compound	space group	case	theory	remark	result	experimental value
interfacial W at coincident Mo(110)/TiN(001)	-	A = 0.84 nm² per solute, coincidence lattice of 12:10 surface meshes, azimuthal rotation 26.2°, TiN strained by -1.9% and -4.1%	GGA-PBEsol	the same calculation in r2SCAN missed its lab check; an idealized interface, with no sites tried inside the TiN; the fracture surfaces are metastable	ΔW_sep per solute atom (Rice-Wang), solute on the TiN fracture surface, negative for embrittlement 5.56 eV	-
hydroxylated wurtzite ZnO(0001) with 5.6×10¹⁴ cm⁻² bridging OH groups	-	reaction O-H* + SiH3(NiPr2) → O-SiH3* + HNiPr2 (first ligand exchange), surface cell area 1.08 nm²	transition-state theory on HSE06-D3(BJ)//r2SCAN+rVV10	r2SCAN+rVV10 missed its lab check on barriers; a barrierless path may exist; other bonds change too; the polar slab has an unscreened field; the products lie above the transition state	log10 k (s⁻¹) for barrier crossing from the adsorbed state, 100 °C 9.0; log10 k (s⁻¹) for barrier crossing from the adsorbed state, 200 °C 9.8; log10 k (s⁻¹) for barrier crossing from the adsorbed state, 300 °C 10.3; log10 k (s⁻¹) for barrier crossing from the adsorbed state, 400 °C 10.7	-
TaRu	P4/mmm	-	r²SCAN	the lattice has imaginary phonons at 295 K in one or more functionals	a 3.044 angstrom; cell length c 3.395 angstrom	a = 3.053, c = 3.389 Å (diffraction)
gaseous HfCl2(NEt2)⁻	-	singlet, anion of: dichloro(diethylamido)hafnium	ωB97X-D3(BJ)	-	Hirshfeld atomic charge of Hf 0.04 e; Hirshfeld charge per Cl atom -0.35 e; Hirshfeld fragment charge q(NEt2) -0.34 e	-
the MnP-type PtSi(010) / 7 atomic planes of Ta-terminated rock-salt TaN(111) / MnP-type PtSi(010) junction	-	listed from the bottom up, matched at 1:4:1 surface cells, strained by up to 2.9%, each crystal's close-packed rows turned from the last one's by 15° then 15°	GGA-PBEsol	the same calculation in r2SCAN missed its lab check; an idealized interface; a layer is distorted or partly rebuilt	work of adhesion between TaN and upper PtSi 4.34 J m⁻²	-
surface decomposition of SiHBr2* to SiHBr* + Br* on the Si termination of Mo3Si(110)	-	-	rev-vdW-DF2	-	r(Br···Si) of the scissile bond in the transition structure 2.77 angstrom; absolute value of the transition-state imaginary frequency, frozen slab 41 cm⁻¹; total net Bader charge of the adsorbed species in the TS geometry -0.64 e; zero-point energy contribution to the forward activation barrier -0.01 eV	-
amorphous Y2Si2O7 network	-	reaction Si-O + H2O → Si-OH + H-O of one molecule with one Si-O bond, one bond selected for low product energy, r = 1.7 Å, CN(attacked Si) = 4 O, CN(leaving O) = 2 Si + 1 Y, angles to the bond at the leaving atom 128° and 139°	r2SCAN on r2SCAN+rVV10 geometries	barely checked against measurements; a learned potential made the glass; other bonds change too; probably about 0.2 eV too low, to judge by coupled cluster on molecules; the search is unsure in glasses with a metal; the highest of 3 saddles; the H passes by way of another atom; includes the molecule's move from another atom, where it may react more easily	activation energy Ea from the lowest-energy pre-reaction state at the bond 1.52 eV	-
gaseous RuCl2	-	name: ruthenium dichloride	r2SCAN-D4//ωB97X-D3(BJ)	not checked against measurements	VIE 9.69 eV; adiabatic ionization energy (AIE) 9.43 eV; vertical electron affinity 2.42 eV; adiabatic electron affinity Eea 2.47 eV; anion vertical electron detachment energy (VEDE) 2.55 eV	-
Ta(HN(CH3)2)(NH2) adsorbed on N-terminated ε-TaN(10-11)	-	-	rev-vdW-DF2	this method missed its lab check	formation energy ΔEf with respect to solid tantalum and gaseous CH4, NH3 and H2 -0.35 eV	-
an adlayer of CH3C on Si-terminated hexagonal MoSi2(10-11)	-	1.07 nm² cell	r2SCAN+rVV10//rev-vdW-DF2	not checked against measurements; the surface itself rearranges	average formation energy per adsorbate at a coverage of 7.5 nm⁻², relative to gas-phase CH4 and H2 2.02 eV; average formation energy per adsorbate at a coverage of 8.4 nm⁻², relative to gas-phase CH4 and H2 2.08 eV; average formation energy per adsorbate at a coverage of 9.4 nm⁻², relative to gas-phase CH4 and H2 2.30 eV; average formation energy per adsorbate at a coverage of 10.3 nm⁻², relative to gas-phase CH4 and H2 2.49 eV	-
W (110), bare	-	tetrakis(tert-butoxo)hafnium adsorbed on a full inhibitor layer of bis(dimethylamino)dimethylsilane (bound by SiMe2(NMe2)2 → SiC4H12N* + C2H6N*; 1.3 per nm²), surface cell area 1.48 nm², p = 10 Pa	transition-state theory on rev-vdW-DF2//r2SCAN+rVV10	not checked against measurements; with estimated vibrations	log10(equilibrium coverage) of the molecularly adsorbed species at 250 °C, as a fraction of sites and with reactions neglected -10.6	-
Ca-doped polar orthorhombic HfO2 (Pca2₁) with Ca on 3.12% of cation sites and charge-compensating vacancies on 1.56% of O sites	-	uniform switching with polar-spacer interchange, (001) film, ε_biax = -1%, one quasirandom Hf31CaO63 cell	LDA	not checked against measurements	polarization switching barrier 72.3 meV per formula unit; energy of the switched state referenced to the as-built state, dopants staying on the same sites 23.0 meV per formula unit; spontaneous polarization Ps (half the switched charge along c) 55.1 μC/cm²	-
gas-phase dissociative electron attachment e⁻ + CoCp(CO) → Co(CO) + Cp⁻	-	-	ωB97M-V//ωB97X-D3(BJ)	not checked against measurements; spin-contaminated	thermodynamic threshold energy at 0 K 2.04 eV	-
baddeleyite-type HfO2	-	defect pair of a N atom occupying an O lattice site and interstitial H, charge +1, spin 1/2, on the O site with 3 Hf at a mean 2.08 Å, about C1 symmetry, nucleus: O with 3 Hf at 2.05 to 2.14 Å, 2.7 Å from the atom with the most spin	HSE	this charge is never the stable one	smallest-magnitude principal value of the ¹⁷O hyperfine tensor -1.18 MHz; intermediate-magnitude principal value of the ¹⁷O hyperfine tensor -1.25 MHz; ¹⁷O HFC principal value Aii (greatest in magnitude) -18.4 MHz; core correction A1c to the ¹⁷O Fermi-contact hyperfine coupling 4.64 MHz	-
reaction MoCl4(g) + SiH2Cl2(g) → Mo(SiHCl2)Cl3(g) + HCl(g)	-	-	ωB97X-D3(BJ)	-	ΔS_rxn at 298 K and 1 bar -7.2 J/(mol K); ΔZPE_rxn -5.1 kJ mol⁻¹	-
gaseous Ni(CO)(PF3)	-	name: carbonyl(trifluorophosphine)nickel	binary-encounter-Bethe (BEB) theory on Hartree-Fock orbitals with an ωB97M-V threshold	not checked against measurements; its ionization threshold is unsure; Hartree-Fock's electronic state may differ from DFT's	total electron-impact ionization cross section at 8 eV 0.00733 Å²; total electron-impact ionization cross section at 10 eV 0.141 Å²; total electron-impact ionization cross section at 12 eV 0.408 Å²; total electron-impact ionization cross section at 15 eV 0.936 Å²; total electron-impact ionization cross section at 20 eV 2.06 Å²; total electron-impact ionization cross section at 30 eV 5.12 Å²	-
HBr-adsorbed hydroxylated α-Al2O3 (0001) surface, 15.3 bridging OH groups/nm²	-	adsorbed without dissociation, 0.73/nm²	HSE06-D3//r2SCAN+rVV10	not checked against measurements; at best metastable, as a reacted form is lower in r2SCAN+rVV10	adsorption energy, defined as E(adsorbate/surface) − E(surface) − E(free adsorbate) -0.42 eV	-
non-crystalline In–Ga–Zn oxide with [In]:[Ga]:[Zn] = 3:1:1	-	O atom (bonded to 1 In and 3 Zn; 3.98 Å from the defect) at interstitial H (charge +1; as a hydroxyl; nearest metals In at 2.6 Å, Zn at 2.7 Å, In at 2.7 Å, Ga at 2.7 Å and In at 2.8 Å)	HSE06 on r2SCAN geometries	such values missed their lab check; a learned potential made the glass; the sign means little, as η is near 1	electric quadrupole coupling constant C_Q of the O-17 nucleus -3.24 MHz	-
amorphous InGaZnO4 of low density (4.75 g/cm³)	-	O atom (bonded to 2 Ga and 1 Zn; 2.08 Å from the defect) at an O vacancy holding two H (charge +2; as one H on metal and a hydroxyl; the missing O was bonded to 2 In, 1 Ga and 1 Zn; nearest metals Ga at 1.9 Å, In at 2.2 Å, In at 2.6 Å, Zn at 2.6 Å and Zn at 3.5 Å)	r²SCAN	such values missed their lab check; a learned potential made the glass	electric quadrupole coupling constant C_Q of the O-17 nucleus -4.28 MHz; EFG tensor asymmetry 0.84	-
gas-phase reaction MoCl4(NH2) → MoCl3(NH2) + Cl	-	-	PBE0-D3(BJ)	-	reaction enthalpy for bond cleavage at 298 K 245.5 kJ mol⁻¹; entropy of reaction at 298 K and 1 bar 155 J/(mol K)	-
single Fe adatom on a free-standing pristine InSe monolayer	-	-	rev-vdW-DF2 on r2SCAN+rVV10 geometries	the same calculation in r2SCAN+rVV10 missed its lab check	binding energy at the global-minimum site with respect to the free atom, positive if bound 2.81 eV	-
ZrO2 in the tetragonal P42/nmc structure with Gd replacing 12.5% of the cations and F replacing 6.25% of the anions	-	cell and ions relaxed to zero stress, single Zr28Gd4O60F4 SQS cell	GGA-PBEsol	not checked against measurements; the tetragonal cell is distorted, and is tetragonal only on average; 4f levels left out	calculated band gap (counting any defect levels) 4.03 eV	-
reaction of HF with SiHF2–GeH3 (model compound for SiGe) that cleaves the Si–Ge linkage in aqueous solution	-	3 additional explicit water molecules, 1 M etchant, associative mechanism	DLPNO-CCSD(T)/CBS//B3LYP-D4 plus ωB97M-V/SMD solvation	this method missed its lab check	complexation free energy at 25 °C (reactant complex minus separated reactants) 33.6 kJ mol⁻¹; Gibbs free energy of the first intermediate (adduct) relative to the separated reactants at 25 °C 25.6 kJ mol⁻¹; ΔG‡(TS2) with respect to the separated reactants for Si–Ge bond scission at 25 °C 70.8 kJ mol⁻¹; Gibbs free energy of the second intermediate (bond cleaved, new group on the central atom) relative to the separated reactants at 25 °C 47.9 kJ mol⁻¹; Gibbs free energy of TS3 (2 H transfers) relative to the separated reactants at 25 °C 61.5 kJ mol⁻¹; Gibbs energy ΔG of the post-reactive complex relative to the reactants at infinite separation (25 °C) -74.3 kJ mol⁻¹	-
bare, unpassivated (001) surface of the C54 polymorph of TiSi2	-	surface Ti atom (bonded to H and 7 Si, and to C of the adsorbate; 0.1 Å below the adsorbate-free surface's top heavy atom) beside reacted Ta(NtBu)(NEt2)3 (split into C12H29N3Ta (on Si and Ti) and C4H10N (on Si and Ti)), θ = 0.64 nm⁻²	r2SCAN ΔSCF on r2SCAN+rVV10 geometries	its lab check passed, but had no case like this; the thin slab distorts; the surface is metastable, as it has a lower form; its calibration, in a metal, may not carry over; other products may be lower	EB(Ti 2p3/2) (EF = 0, calibrated to one experimental line) 453.59 eV	-